Q: What does PET-OMAD-S (machine-learned potential) give for Zr$_{2}$TaHfGe$_{2}$ (P4mm)?
A: The average volume per atom is 18 Å³/atom.

Task: estimate the r2SCAN result for Cu$_{2}$AgMn (R$\bar{3}$m) (under 15 GPa pressure).
Answer: average volume per atom 13 Å³/atom

Task: estimate the MACE-MPA-0 (machine-learned potential) result for Ir1 O8 Sb1 Tl2 (Cmmm).
Answer: average volume per atom 14 Å³/atom

Task: estimate the r2SCAN result for AuAgNi$_{6}$ (P4/mmm) (magnetic ordering: ferromagnetic).
Answer: average volume per atom 12 Å³/atom

Task: estimate the rVV10 result for Ge3H12AlN (R3m).
Answer: average volume per atom 12 Å³/atom

Task: estimate the r2SCAN result for Rb$_{2}$SiH$_{6}$ (Fm$\bar{3}$m).
Answer: average volume per atom 15 Å³/atom

Task: estimate the SCAN+rVV10 result for YbAs (Fm$\bar{3}$m).
Answer: average volume per atom 23 Å³/atom
As measured, it has a volume of 23.12 Å³/atom (diffraction).

Q: What does PBEsol give for LaMnGe (P4/nmm) (+2% uniaxial strain along [001])?
A: The average volume per atom is 21 Å³/atom.

Q: What does HSE06 give for Zn$_{3}$MgPo$_{4}$ (P$\bar{4}$3m)?
A: The average volume per atom is 33 Å³/atom.

Q: What does LAK give for LiNbPt2 (P4/mmm) (+2% biaxial strain in the (001) plane)?
A: The average volume per atom is 15 Å³/atom.

Q: What does OFR2 give for chalcopyrite CdSiP$_{2}$ (+0.75% biaxial strain parallel to (001))?
A: The average volume per atom is 21 Å³/atom.

Q: What does PET-OMat-S (machine-learned potential) give for Hg3SeTe2 (I-4m2) (at 2 GPa)?
A: The average volume per atom is 33 Å³/atom.

Task: estimate the MACE-MPA-0 (machine-learned potential) result for CdTiO3 (I4/mcm).
Answer: average volume per atom 11 Å³/atom
As measured, CdTiO3 (Pna21) has a volume of 11.03 Å³/atom (diffraction).

Task: estimate the PBEsol result for WSi$_{7}$C$_{8}$ (P3m1).
Answer: average volume per atom 11 Å³/atom

Task: estimate the r2SCAN result for Mo$_{3}$W$_{2}$Ta$_{3}$ (Immm) (uniaxial strain ∥ [010]: +2.4%).
Answer: average volume per atom 17 Å³/atom

Q: What does PBEsol give for Fe2Co7 (P-31m)?
A: The average volume per atom is 11 Å³/atom.

Q: What does r2SCAN give for AuV$_{2}$ (C2/m)?
A: The average volume per atom is 15 Å³/atom.

Task: estimate the PET-OMat-S (machine-learned potential) result for Ir4Co4Si3Ge (Pm).
Answer: average volume per atom 13 Å³/atom

Q: What does MS1 give for Al$_{3}$Ga$_{2}$InP$_{6}$ (R3)?
A: The average volume per atom is 21 Å³/atom.

Q: What does OFR2 give for Zn$_{2}$YAl (Fm$\bar{3}$m)?
A: The average volume per atom is 18 Å³/atom.

Task: estimate the PBEsol result for half-Heusler CoVGe.
Answer: average volume per atom 13 Å³/atom

Task: estimate the PBEsol result for MoNO5 (C2/c) (at 4 GPa) (remark: doubtful).
Answer: average volume per atom 10 Å³/atom

Q: What does GFN1-xTB (tight binding) give for PtIr$_{7}$ (Fmm2)?
A: The average volume per atom is 16 Å³/atom.

Task: estimate the MACE-MPA-0 (machine-learned potential) result for Ti2Nb2CN (P3m1).
Answer: average volume per atom 13 Å³/atom

Task: estimate the HSE06+D3 result for SiBr$_{4}$ (C2/c) (under 8 GPa pressure).
Answer: average volume per atom 24 Å³/atom
Experimentally, SiBr4 (P21/c) at ambient pressure has a volume of 33.91 Å³/atom (147 K, diffraction).

Q: What does r2SCAN give for CuCa$_{2}$F$_{8}$ (C2/m) (+1% biaxial strain parallel to (010))?
A: The average volume per atom is 13 Å³/atom.

Task: estimate the SevenNet-l3i5 (machine-learned potential) result for Pt$_{8}$Co$_{3}$ (C2/m).
Answer: average volume per atom 15 Å³/atom

Task: estimate the rVV10 result for MnGe$_{2}$ (I4/mcm).
Answer: average volume per atom 15 Å³/atom

Q: What does r2SCAN give for HfCu$_{2}$P$_{2}$ (P$\bar{3}$m1) (-1.5% biaxial strain parallel to (0001))?
A: The average volume per atom is 15 Å³/atom.

Task: estimate the GFN1-xTB (tight binding) result for Bi6Se4S2Te3 (Cm).
Answer: average volume per atom 26 Å³/atom

Q: What does PBEsol give for Tl$_{2}$La$_{4}$O (I4/mmm)?
A: The average volume per atom is 29 Å³/atom.

Q: What does r2SCAN give for Al$_{4}$GaAs$_{2}$Sb$_{3}$ (I$\bar{4}$m2) (-1% biaxial strain parallel to (001))?
A: The average volume per atom is 26 Å³/atom.